First-principles data

Sn3ZrS7Te (space group #156) / HSE06 / computed band gap 0.00 eV
BaSrCuO2F2 (space group Cmcm) / PBEsol+DMFT / largest lasting moment of a d shell in the paramagnet 0.075 μB / largest instantaneous moment of a d shell 0.682 μB / mass enhancement of the quasiparticles 1.242
Cu4TeSeS6 (space group #1) / PET-OMat-S (machine-learned potential) / lowest optical phonon at the zone centre (negative if imaginary) 45.58 cm⁻¹
InSbTe2 (space group R3m) / LDA / density of states within about 0.2 eV of the Fermi level 0.133 states/eV per atom
cubic inverse perovskite Ca3GeO / MACE-MPA-0 (machine-learned potential) / formation energy -1.63 eV per atom
IrMnHf (space group #74) / r2SCAN / net magnetic moment 0.00 μB per atom
Al4CuPt2 (space group #166) / MACE-MPA-0 (machine-learned potential) / volume 15.3 Å³ per atom
gamma-Ti3O5 (space group C2/c), -3.6% uniaxial strain along [100] / GFN1-xTB (tight binding) / volume 9.3 Å³ per atom [experiment: unstrained Ti3O5 (C2/c): volume 10.68 Å³/atom (300 K, diffraction)]
CdS (cadmium sulphide) (space group #166) / PET-OMat-S+D3(BJ) (machine-learned potential) / shear modulus (Hill average) 9.71 GPa / Young's modulus (Hill average) 26.19 GPa / elastic constant C11 84.98 GPa / elastic constant C12 45.54 GPa / elastic constant C13 8.27 GPa / elastic constant C33 26.09 GPa [experiment: CdS (hexagonal, P63mc): shear modulus 15 GPa (polycrystal, 293 K), Young's modulus 42 GPa (polycrystal, 293 K)]
AgPSe (space group #62) / HSE06 / density of states within about 0.4 eV of the Fermi level 0.061 states/eV per atom
CdZnTe2 (space group #115), +3% [110] uniaxial strain / HSE06 / computed smallest direct gap 1.675 eV
Pb2ZnSe2Te (space group I-4m2) / AM05 / formation energy -0.29 eV per atom